{"compound": "orthorhombic Al5Cr2V2", "space_group": "Immm", "method": "LDA+SOC", "net spin moment [μB/atom]": 0.16}
{"compound": "tetragonal AgLiB2S4", "space_group": "I-4", "method": "HSE06", "mean atomic volume [Å3/atom]": 15.4}
{"compound": "tetragonal chromous oxide (CrO)", "space_group": "P4_2/mmc", "system": "-0.8% (001) biaxial strain", "method": "WC", "largest atomic spin magnetic moment [Bohr magnetons]": 2.951}
{"compound": "orthorhombic GaY3Se2", "space_group": "Immm", "system": "under 3 GPa", "method": "r²SCAN", "mean density of states in a window of roughly ±0.2 eV centred on EF [states/eV per atom]": 0.196}
{"compound": "tetragonal VRu2O6", "space_group": "P4_2/mnm", "method": "HSE06", "softest optical mode frequency at q = 0 (negative if unstable) [1/cm]": -204.8}
{"compound": "monoclinic GeSnO4", "space_group": "C2", "system": "under 2.5 GPa", "method": "PET-MAD-S 1.6 (machine-learned potential)", "mean atomic volume [Å3/atom]": 14.5}
{"compound": "monoclinic In2Cu2Te3S", "space_group": "C2", "system": "+1.6% uniaxial strain parallel to [001]", "method": "PBEsol", "mean atomic volume [Å3/atom]": 27.2}
{"compound": "Re6IrCo", "space_group": "P4/mmm", "method": "MACE-MPA-0 (machine-learned potential)", "mean atomic volume [Å3/atom]": 14.4}
{"compound": "orthorhombic GaNiAu4", "space_group": "Cmmm", "method": "PBEsol", "softest optical mode frequency at q = 0 (negative if unstable) [1/cm]": 57.76}
{"compound": "cubic K3SeF", "space_group": "Pm-3m", "system": "same cell size and shape as K3TeF", "method": "PBEsol", "electron effective mass [m₀]": 0.29}
{"compound": "monoclinic Al2SSe2", "space_group": "Cc", "system": "-0.5% uniaxial strain parallel to [001]", "method": "PBEsol", "strain-induced change in total energy [meV/atom]": 0.143, "uniaxial stress (tension positive) [GPa]": -0.334}
{"compound": "orthorhombic B6NP5", "space_group": "Pmm2", "method": "LDA", "electron effective mass [m₀]": 0.41}
{"compound": "columbite-type calcium metaniobate", "method": "r²SCAN", "calculated minimum direct band gap [eV]": 4.275}
{"compound": "TiAg2Al", "space_group": "P4/mmm", "method": "PET-OMat-S (machine-learned potential)", "bulk modulus [GPa]": 102}
{"compound": "tetragonal Cu4MnS5", "space_group": "I-4", "system": "+1% (001) biaxial strain", "method": "r²SCAN", "mean density of states in a window of roughly ±0.2 eV centred on EF [states/eV per atom]": 0.509, "spin polarisation in the vicinity of the Fermi level [%]": 33.01, "largest atomic spin magnetic moment [Bohr magnetons]": 2.547}
{"compound": "VPt7", "space_group": "Fm-3m", "system": "at 2 GPa", "method": "PBEsol", "remark": "doubtful", "net spin moment [μB/atom]": 0.15}
{"compound": "orthorhombic AgMg2F5", "space_group": "Cmcm", "system": "+1% (001) biaxial strain", "method": "HSE06", "calculated minimum direct band gap [eV]": 4.329, "strain-induced change in total energy [meV/atom]": 1.008, "direction-averaged in-plane stress σip (positive for tension) [GPa]": 1.262}
{"compound": "Ir7Pb", "space_group": "Fm-3m", "method": "HSE06", "remark": "doubtful: it includes the strain energy of another functional's geometry", "E_form [eV/atom]": 0.18}
{"compound": "MoPt5", "space_group": "P4/mmm", "method": "optB86b-vdW", "remark": "doubtful: it includes the strain energy of another functional's geometry", "E_form [eV/atom]": -0.17}
{"compound": "trigonal Cd5BeTe6", "space_group": "P3m1", "system": "+1.2% (11-20) biaxial strain", "method": "r²SCAN", "electron effective mass [m₀]": 0.11}
{"compound": "cubic TaRb3Te4", "space_group": "I-43m", "method": "PBEsol", "mean atomic volume [Å3/atom]": 41.4}
{"compound": "monoclinic GeSe3", "space_group": "P2_1/m", "system": "+0.8% (001) biaxial strain", "method": "HSE06", "calculated minimum direct band gap [eV]": 0.552}
{"compound": "Ag6GeSO8", "space_group": "I41/amd", "system": "-0.5% biaxial strain in the (001) plane", "method": "r²SCAN", "mean atomic volume [Å3/atom]": 13.9, "experimental value": "unstrained Ag6GeSO8 (I41/amd): volume 14.42 Å³/atom (diffraction)"}
{"compound": "tetragonal In8W", "space_group": "I4/mmm", "method": "HSEsol", "mean density of states in a window of roughly ±0.2 eV centred on EF [states/eV per atom]": 0.530}